First-principles data

Q: What does r²SCAN give for Rb2PdGeO4 (space group P42/m)?
A: The atomic volume is 17.3 A^3/atom.

Q: What does r²SCAN+U give for cubic CsRb3V4F12 (space group Im-3m)?
A: The atomic volume is 14.9 A^3/atom.

Task: estimate the r²SCAN result for Pt5ZnSe (space group P4/mmm).
Answer: atomic volume 16.1 A^3/atom

Q: What does r²SCAN+rVV10 give for orthorhombic As4Se3 (space group Pnma)?
A: The atomic volume is 28.3 A^3/atom.

When Ni2P (P-62m) is measured, the volume is 11.17 Å³/atom (diffraction).
Task: estimate the r²SCAN+rVV10 result for hexagonal Ni2P (space group P-62m).
Answer: atomic volume 10.8 A^3/atom

Task: estimate the r²SCAN result for tetragonal ErW7Ir2 (space group P4/mmm).
Answer: atomic volume 16.6 A^3/atom

Q: What does HSE06 give for monoclinic MgGaSiN3 (space group P21)?
A: The atomic volume is 10.8 A^3/atom.

Q: What does r²SCAN give for Sc8Zr16AuC20SCl6 (space group P3m1)?
A: The atomic volume is 15.0 A^3/atom.

Task: estimate the r²SCAN+rVV10 result for trigonal Pb26BeS27 (space group P3m1).
Answer: atomic volume 26.2 A^3/atom

Task: estimate the r²SCAN+rVV10 result for trigonal Sn(SeO3)2 (space group P-3).
Answer: atomic volume 14.4 A^3/atom

Task: estimate the r²SCAN result for orthorhombic AgZn6AlTe2S6 (space group Pmn21).
Answer: atomic volume 22.1 A^3/atom

Task: estimate the HSE06 result for tetragonal Cu3Ga3Si5P8S4 (space group I-4).
Answer: atomic volume 18.9 A^3/atom

Q: What does r²SCAN+rVV10 give for trigonal CsTi18Ru2Bi8O (space group P-3m1)?
A: The atomic volume is 21.0 A^3/atom.

In the lab, LaOBr (P4/nmm) shows a volume of 21.31 Å³/atom (diffraction).
Task: estimate the r²SCAN result for LaOBr (space group P4/nmm).
Answer: atomic volume 21.9 A^3/atom

Q: What does r²SCAN give for rhombohedral Cs8Li4Ge12SbAs3 (space group R3)?
A: The atomic volume is 32.1 A^3/atom.

In the lab, P2O3 (P21/m) shows a volume of 16.60 Å³/atom (diffraction).
Q: What does HSE06+D3 give for triclinic P2O3 (space group P-1)?
A: The atomic volume is 13.6 A^3/atom.